Calculated properties

When ScTiO₃ (R32) is calculated with r2SCAN (remark: the magnetic order is undecided), the largest atomic moment is 0.63 μB, the magnetisation is 0.21 T and the lead of parallel spins over the best other order is 2 meV per magnetic atom.

We ran r²SCAN+U+rVV10 on Rb₂CuFeCl₆ (Fm-3m) and found that its largest atomic moment is 3.91 μB, its magnetisation is 0.00 T and its lead of parallel spins over the best other order is -71 meV per magnetic atom.

We ran r²SCAN+U on Mn₂FeO₂(AsO₄) (P-1) and found that its largest atomic moment is 4.12 μB, its magnetisation is 0.49 T and its lead of parallel spins over the best other order is -131 meV per magnetic atom.

When TlFeF₄ (Ama2) is calculated with PBE, the largest atomic moment is 3.72 μB, the magnetisation is 0.00 T and the lead of parallel spins over the best other order is -86 meV per magnetic atom.

When FeGe2 (I4/mcm) is calculated with PBEsol, the largest atomic moment is 1.28 μB, the magnetisation is 0.00 T, the size of the spin polarisation at Fermi level is 0.0 % and the lead of parallel spins over the best other order is -23 meV per magnetic atom. Experiment gives it an ordered moment of 1 μB (for Fe, 4.2 K, approximate).

When sodium manganese dioxide (Cmcm) is calculated with r²SCAN+rVV10, the largest atomic moment is 3.00 μB, the magnetisation is 0.00 T and the lead of parallel spins over the best other order is -168.6 meV per magnetic atom. Experimentally, NaMnO2 (C2/m) has an ordered moment of 2.92 μB (for Mn).

We ran r2SCAN on CrTiO₄ (Cmmm) and found that its largest atomic moment is 1.84 μB, its magnetisation is 0.39 T, its size of the spin polarisation at Fermi level is 100 % and its lead of parallel spins over the best other order is 24 meV per magnetic atom.

We ran HSE06 on Li4Mn2AgAs3 (Imm2) and found that its largest atomic moment is 4.28 μB, its magnetisation is 0.00 T and its lead of parallel spins over the best other order is -296 meV per magnetic atom.

We ran r2SCAN on BiCuF6 (P21/c) and found that its largest atomic moment is 1.17 μB, its magnetisation is 0.00 T and its lead of parallel spins over the best other order is -49 meV per magnetic atom.

When EuRuRhP₂ (I-4m2) is calculated with r2SCAN, the largest atomic moment is 6.84 μB, the magnetisation is 0.93 T, the size of the spin polarisation at Fermi level is 27 % and the lead of parallel spins over the best other order is 3 meV per magnetic atom.

When Na₂PdH₃ (Pmmm) is calculated with r²SCANh, the largest atomic moment is 0.05 μB and the magnetisation is 0.01 T.

We ran r²SCAN+rVV10 on ThOsI (P4/nmm) (remark: the magnetic order is undecided) and found that its largest atomic moment is 0.07 μB, its magnetisation is 0.02 T, its size of the spin polarisation at Fermi level is 0.0 % and its lead of parallel spins over the best other order is 1.2 meV per magnetic atom.